PET-OMat-S (machine-learned potential) predicts that tetragonal FeGa3 (P4_2/mnm) has a volume per atom of 16 Å^3/atom. As measured, it has a volume of 16.12 Å³/atom (diffraction). r²SCAN+D3(BJ) gives monoclinic C3H4I2O2 (P2_1/c) (at 0.5 GPa) a volume per atom of 16 Å^3/atom. Experimentally, C3H4I2O2 (P21/c) at ambient pressure has a volume of 16.35 Å³/atom (130 K, diffraction).